{"formula": "RbMoO3F", "sg": "Cm, No. 8", "case": "start: r²SCAN", "xc": "G0W0 from r²SCAN", "minimum direct band gap E_g (G0W0 on r2SCAN) [eV]": 5.18, "E_g,dir − E_g (G0W0 on r2SCAN) [eV]": 1.13}
{"formula": "PbPdO2", "sg": "Imma, No. 74", "xc": "rev-vdW-DF2", "formation enthalpy [eV per atom]": -0.91}
{"formula": "YP2O6F", "sg": "Cmcm", "xc": "r2SCAN", "static dielectric constant κ": 7.3}
{"formula": "BeSb2", "sg": "C2221", "xc": "DD-r²SCANH with spin-orbit coupling", "DD-r²SCANH direct–fundamental gap difference E_g,dir − E_g [eV]": 0.45}
{"formula": "Rb2Sn2O3", "sg": "R-3m, No. 166", "xc": "the Wannier-Mott model (on r²SCAN's masses and permittivity)", "Wannier-Mott exciton binding energy [eV]": 0.088, "Wannier-Mott exciton radius [Å]": 18.1}
{"formula": "ScHfAsTe2", "sg": "R3m, No. 160", "xc": "r2SCAN", "room-temperature resistivity [micro-ohm cm]": 69.6}
{"formula": "NaCuIn2O4", "sg": "P-3m1", "xc": "HSE06", "calculated E_g [eV]": 1.61}
{"formula": "NaAlS2", "sg": "I4/mcm", "xc": "r2SCAN", "remark": "without LO-TO splitting", "maximum zone-center phonon frequency (no LO-TO splitting) [1/cm]": 500}
{"formula": "NaPO3", "sg": "P2_1, No. 4", "xc": "r²SCAN+rVV10", "static dielectric constant κ": 7.1}
{"formula": "Ba3SnO3Te", "sg": "P6_3mc, No. 186", "xc": "r²SCAN with independent particles and HSE06's gap, at 589 nm", "refractive-index anisotropy Δn at 589 nm (when below the direct energy gap)": 0.002, "sub-direct-gap refractive index n(589 nm)": 2.34}
{"formula": "RbClO4", "sg": "I4_1/amd, No. 141", "xc": "r2SCAN", "net magnetization [μB/atom]": 0.00}
{"formula": "BiSBr", "sg": "P3m1", "xc": "r²SCAN+rVV10", "formation enthalpy [eV per atom]": -0.60, "lab value": "BiSBr (Pnma): formation enthalpy -168.2 kJ/mol, or -0.5811 eV/atom (powder, 298 K, decomposition pressure measurements)"}
{"formula": "La2Bi3Te3I9", "sg": "Cm, No. 8", "xc": "HSE06+D3", "calculated E_g [eV]": 2.00}
{"formula": "cubic K2SnBr6", "xc": "r2SCAN", "formation enthalpy [eV per atom]": -1.35, "lab value": "K2SnBr6 (phase not stated): formation enthalpy -1218 kJ/mol (298 K)"}
{"formula": "LiBaIn3", "sg": "I-4m2, No. 119", "xc": "r2SCAN", "volume per atom [Å^3/atom]": 28.9}
{"formula": "(HF)4(NF3)", "sg": "P1, No. 1", "xc": "optB86b-vdW", "volume per atom [Å^3/atom]": 11.9}